First-principles data

[PET-OMAD-S (machine-learned potential)] NbOS [No. 65], P = 9 GPa: volume = 14 Å³ per atom
[PBEsol] RuFeSi4 [No. 123]: density of states within about 0.2 eV of the Fermi level = 0.620 states/eV per atom
[PBE] NbTaN2 [P-6m2]: density = 11.46 g/cm³, mean distance to the nearest neighbour = 2.233 Å, lattice constant a = 2.956 Å, lattice constant c = 5.783 Å, mean distance from the Ta site to its 6 nearest neighbours = 2.230 Å
[PBE] Li2NbOsS6 [No. 148], P = 4 GPa: density of states within about 0.2 eV of the Fermi level = 0.678 states/eV per atom
[PBE0] BaFBr [No. 129], lattice parameters set to BaFCl values: calculated smallest direct gap = 6.581 eV [observed: unstrained BaFBr (P4/nmm): optical gap = 7.6 eV (excitation spectrum threshold)]
[SevenNet-l3i5 (machine-learned potential)] La2FeAlO6 [R-3], +1.5% biaxial strain in the (0001) plane: energy relative to the unstrained cell = 5.550 meV/atom, mean in-plane stress, positive in tension = 4.982 GPa
[r2SCAN] HfZr2SnO8 [No. 21]: density = 5.960 g/cm³, mean distance to the nearest neighbour = 2.061 Å, lattice constant a = 5.639 Å, lattice constant b = 10.65 Å, lattice constant c = 5.638 Å, mean distance from the Sn site to its 6 nearest neighbours = 2.071 Å
[r2SCAN] HgFeF5 [C2/c]: largest spin moment on one atom = 4.250 μB
[r2SCAN] Hf2Zr3S10, free-standing 2D crystal: electron affinity = 5.2 eV
[r2SCAN] Cu3TaSe4 [P-43m]: lowest optical phonon at the zone centre (negative if imaginary) = 70.18 cm⁻¹
[PBEsol] WSnS2Te2 [No. 44], -1% (100) biaxial strain: density of states within about 0.4 eV of the Fermi level = 0.455 states/eV per atom, energy relative to the unstrained cell = 0.929 meV/atom, mean in-plane stress, positive in tension = -0.466 GPa
[PET-OMAD-S (machine-learned potential)] Mg4SnSeTe4 [No. 160]: formation energy = -0.8 eV per atom
[SevenNet-0+D3(BJ) (machine-learned potential)] TiPt2S2Se4, free-standing 2D crystal, uniaxial Δa/a0 = +2% at fixed transverse dimensions, with a the shortest lattice vector: energy relative to the unstrained cell = 1.677 meV/atom, uniaxial stress, positive in tension = 0.791 N/m
[MACE-MPA-0 (machine-learned potential)] Sr2ZrTiO6 [Amm2] (remark: without LO-TO splitting): highest zone-center phonon frequency = 769 cm⁻¹
[LDA] SnSi3C2Ge2 [P3m1]: formation energy = 0.4 eV per atom
[r2SCAN+rVV10] Sn2GeSi [No. 115], +1% (001) biaxial strain: energy relative to the unstrained cell = 1.770 meV/atom, mean in-plane stress, positive in tension = 1.014 GPa
[MACE-MPA-0 (machine-learned potential)] TaMoTe4, sheet: mean in-plane Young's modulus of the sheet = 62.29 N/m
[r2SCAN] Ca3BN2Br3 [R32], +3% biaxial strain in the (0001) plane: lattice constant a = 16.50 Å, lattice constant c = 11.77 Å, density = 2.862 g/cm³, mean distance to the nearest neighbour = 2.230 Å, shortest distance from Ca to its first shell of neighbours = 2.322 Å, longest distance from Ca to its first shell of neighbours = 2.378 Å
[PBEsol] In2CoNiBi2 [No. 160], ε_[0001] = +1.5%, uniaxial: calculated band gap = 0.0 eV
[PBE] Tb2Ni2Cd [No. 127]: lattice constant a = 7.330 Å, lattice constant c = 3.738 Å
[SCAN] WS3 [P6/mmm] (remark: doubtful: it includes the strain energy of another functional's geometry): energy relative to the P4/nmm structure = 55.56 meV/atom
[HSEsol] Mo3CrN4 [No. 12], P = 10 GPa: calculated band gap = 0.0 eV
[PBEsol] BaSrZr2O6 [No. 225]: mean electron effective mass = 0.48 electron masses
[PBEsol] ScInYGaN4 [No. 10]: calculated smallest direct gap = 0.267 eV
[PBE] InB3N4 [No. 156]: elastic constant C33 = 574.2 GPa, elastic constant C44 = 126.4 GPa
[PBEsol] YInAl2As4 [P4/mmm]: calculated band gap = 0.0 eV
[AM05] Cd3Al2SnO8 [No. 8]: calculated band gap = 0.9 eV
[PET-OMat-S (machine-learned potential)] GaAlNP [No. 156]: elastic constant C44 = 52.38 GPa
[MACE-MPA-0 (machine-learned potential)] MoTaC2 [No. 164]: volume = 11 Å³ per atom
[PW91] NbSSe, free-standing 2D crystal (remark: doubtful): work function = 5.9 eV
[PW91] Pb2RuSnO6 [No. 87]: density of states within about 0.2 eV of the Fermi level = 0.450 states/eV per atom, spin polarisation near the Fermi level = -93.09 %, largest spin moment on one atom = 1.317 μB
[PBE] NbWO4 [No. 14], P = 6 GPa: longest distance from Nb to its first shell of neighbours = 2.098 Å, change in volume = -2.155 %